Computed values

| crystal | symmetry | case | method | remark | result | measured |
|---|---|---|---|---|---|---|
| monoclinic arsenic tritelluride | - | - | HSE06+D3(BJ) | - | volume 26.5 Å³ per atom | volume 28.35 Å³/atom (300 K, diffraction) |
| strontium carbonate | R3m, #160 | +2% uniaxial strain along [1-100] | HSE12s | without LO-TO splitting | highest zone-center phonon frequency 1526 cm⁻¹ | unstrained SrCO3 (Pnma): highest zone-centre phonon 1546 cm⁻¹ (298 K, Raman spectroscopy) |
| kesterite CZTSe | I-4, #82 | - | r2SCAN | - | lattice constant a 5.699 Å; lattice constant c 11.38 Å; density 5.634 g/cm³; mean distance to the nearest neighbour 2.440 Å; shortest distance from Se to its first shell of neighbours 2.411 Å; longest distance from Se to its first shell of neighbours 2.584 Å | a = 5.677, c = 11.338 Å (kesterite, X-ray diffraction), density 5.67 g/cm³ |
| MgO2 | Pa-3 | -4.5% biaxial strain in the (001) plane | PBEsol+D3 | - | energy relative to the unstrained cell 38.14 meV/atom; mean in-plane stress, positive in tension -15.20 GPa | - |
| CaPbHf2O6 | Imm2, #44 | +1% biaxial strain in the (100) plane | r2SCAN | - | lowest optical phonon at the zone centre (negative if imaginary) -37.39 cm⁻¹; mean electronic relative permittivity 4.918; long-wavelength refractive index (mean over directions) 2.218 | - |
| GST124 | R3m, #160 | +2% uniaxial strain along [11-20] | r²SCAN+rVV10 | - | energy relative to the unstrained cell 2.302 meV/atom; uniaxial stress, positive in tension 1.154 GPa | - |
| Rb2Sc2F4Br3Cl | I4mm | - | PBEsol | - | longitudinal speed of sound in a polycrystal 4.546 km/s; transverse speed of sound in a polycrystal 2.537 km/s; elastic Debye temperature 290.6 K | - |
| Sc4TiC4 | I4/m, #87 | - | PBEsol+DMFT | - | theoretical band gap 0.00 eV | - |